First-principles data

1. monoclinic Mg3InSb5Se6S6 in Cm, (101)-oriented surface: r2SCAN surface energy γ 0.18 J/m^2
2. tetragonal MgRhIn in P4_2/mmc, (112)-oriented surface: r2SCAN surface energy γ 1.22 J/m^2
3. orthorhombic ScIn2S4 in Cmmm: anisotropic Eliashberg theory in r2SCAN anisotropic Eliashberg T_c (r2SCAN, with any spin-orbit correction) 0.1 K
4. tetragonal yttrium oxide iodide in P4/nmm: r2SCAN+rVV10 crystallographic density D_x 5.44 g/cm³, signed distance to the hull of all other phases (positive above) -121 meV/atom, energy of cohesion 5.93 eV per atom
5. monoclinic YSbO4 in P2/c: r2SCAN atomic volume 12.6 A^3/atom
6. orthorhombic WIr2 in Cmcm: r2SCAN crystallographic density D_x 21.50 g/cm³, signed distance to the hull of all other phases (positive above) 60 meV/atom, energy of cohesion 7.71 eV per atom, DOS at the Fermi level 0.54 per eV per atom
7. ZrNb9 in P4/m, (130) surface: r2SCAN surface energy γ 2.27 J/m^2
8. monoclinic LiGaTi2O6 in C2/m: r2SCAN high-frequency dielectric constant ε_∞ 4.43, frequency of the lowest-lying optic mode at the zone centre -124 cm-1, max. Gamma-point phonon frequency (incl. LO/TO splitting) 739 cm-1
9. orthorhombic Mg4GeSi in Cmmm: r2SCAN E_form -0.06 eV per atom
10. cubic BAs in F-43m, temperature: 300: r2SCAN+rVV10 maximum directional lattice thermal conductivity at 300 K from the Boltzmann transport equation with r2SCAN 1426.45 W/(m·K), isotopically pure average lattice thermal conductivity at 300 K (r2SCAN, BTE) 1673.23 W/(m·K), four-phonon contribution to the total scattering rate of heat-carrying phonons at 300 K (dispersion-corrected r2SCAN) 24 %, mean free path above which phonons carry half of the heat at 300 K (Boltzmann transport, r²SCAN) 1286.4 nm, r2SCAN phonon thermal conductivity in the a direction at 300 K from Boltzmann transport theory 1426.45 W/(m·K), lattice thermal conductivity along the b axis at 300 K (BTE, r2SCAN) 1426.45 W/(m·K); vs experiment: thermal conductivity = 1140 W/(m K) (zincblende)
11. GdIn3O6 in Ia-3: r2SCAN crystallographic density D_x 7.19 g/cm³, signed distance to the hull of all other phases (positive above) 58 meV/atom, energy of cohesion 5.09 eV per atom
12. hexagonal Cs3KHf2O6 in P6_3/mcm: r2SCAN E_form -2.57 eV per atom
13. cubic Li16Cu32GaGe3Si12 in Im-3m: r2SCAN E_form -0.20 eV per atom
14. MgWO4 in P-1: r2SCAN+U bulk modulus B_0 122 GPa; vs experiment: MgWO4 (wolframite, P2/c): bulk modulus = 160 GPa (powder, high-pressure x-ray diffraction)
15. SrSiO3 in P-1: r2SCAN shear modulus 36 GPa, elastic modulus 93 GPa
16. trigonal NaSc2PS2 in P-3m1: r2SCAN+rVV10 crystallographic density D_x 2.95 g/cm³, signed distance to the hull of all other phases (positive above) 10 meV/atom, energy of cohesion 5.13 eV per atom